With HSE06 hybrid DFT, we obtain for the zinc copper arsenide Zn2CuAs (space group Fm-3m) a theoretical band gap Eg of 0.00 eV.
Calculations on AgAlTe2 (silver aluminum telluride) (space group I-42d) (under biaxial strain of -0.8% in the (110) plane) with HISS+SOC yield a theoretical band gap Eg of 2.28 eV. Experiment gives unstrained AgAlTe2 (I-42d) a band gap of 2.3 eV.
Calculations on the potassium tin aluminum fluoride KSnAlF6 (space group P1) with SG4 yield a theoretical band gap Eg of 4.63 eV.
With HSE12s, we obtain for In2BN2P (space group Imm2) a theoretical band gap Eg of 0.81 eV.
With PBE0, we obtain for Al4BAs3Sb2 (space group R3m) (at 0.5 GPa) a theoretical band gap Eg of 0.51 eV.
With HSEsol, we obtain for Al4N3As (space group Pmm2) a theoretical band gap Eg of 0.00 eV.
Calculations on CaHfO3 (calcium hafnate) (space group Cmcm) with evGW0@r2SCAN yield a theoretical band gap Eg of 5.33 eV.
Calculations on intermetallic MoRu7 (space group Fmm2) with WC yield a theoretical band gap Eg of 0.00 eV.
With WC, we obtain for the calcium indium gallium telluride Ca2In3GaTe8 (space group Pm) (under biaxial strain of +3.6% in the (010) plane) a theoretical band gap Eg of 0.80 eV.
With r2SCAN meta-GGA, we obtain for anatase TiO2 (space group I41/amd) (+1% biaxial strain in the (100) plane) a theoretical band gap Eg of 2.55 eV. Experiment gives unstrained TiO2 (anatase, I41/amd) a band gap of 3.2 eV (bulk).
With PBEsol+DMFT, we obtain for TiVMo2O6 (space group R3) a theoretical band gap Eg of 0.00 eV.
With DFT (PBEsol), we obtain for BaFBr (space group P4/nmm) (cell parameters taken from SrFBr) a theoretical band gap Eg of 4.16 eV. Measurements on unstrained BaFBr (P4/nmm) find a band gap of 8.3 eV (excitation spectrum threshold).
With mTASK, we obtain for Ti3N4 (titanium(IV) nitride) (space group R-3m) a theoretical band gap Eg of 0.24 eV. In the lab, Ti3N4 (phase not stated) shows an optical gap of 0.93 eV.
Calculations on the tantalum tungsten nitride TaW4N5 (space group Amm2) with r2SCAN+SOC yield a theoretical band gap Eg of 0.00 eV.
With r2SCANh, we obtain for Si3GeSn2 (space group I-4m2) a theoretical band gap Eg of 0.95 eV.
With HISS, we obtain for intermetallic ZrPt2 (space group I4/mmm) a theoretical band gap Eg of 0.00 eV.
Calculations on WSnCu6Se4S4 (space group Imm2) with optB88-vdW (remark: doubtful: the gap is so narrow that the bands may be crossed or inverted) yield a theoretical band gap Eg of 0.14 eV.
With WC, we obtain for the magnesium cadmium zinc oxide Mg2CdZnO4 (space group P-4m2) (pressurized to 6 GPa) a theoretical band gap Eg of 1.36 eV.
With HSE06 hybrid DFT, we obtain for intermetallic MgLa2 (space group Cmcm) (under biaxial strain of -1% in the (001) plane) a theoretical band gap Eg of 0.00 eV.
Calculations on the strontium lutetium antimonide SrLuSb (space group I4/mmm) with HSE06 hybrid DFT yield a theoretical band gap Eg of 0.00 eV.
With DD-RSH-CAM, we obtain for the magnesium aluminum fluoride MgAl2F8 (space group C2/m) a theoretical band gap Eg of 14.64 eV.
Calculations on intermetallic Ni2AgSn (space group P63/mmc) with HSEsol yield a theoretical band gap Eg of 0.00 eV.
Calculations on the yttrium ruthenium silicide Y2RuSi (space group P4/mmm) (cell parameters taken from Y2RuAl) with HSE06 hybrid DFT yield a theoretical band gap Eg of 0.00 eV.
With HSE06 hybrid DFT, we obtain for In2Ga3N3Bi2 (space group R3m) a theoretical band gap Eg of 0.00 eV.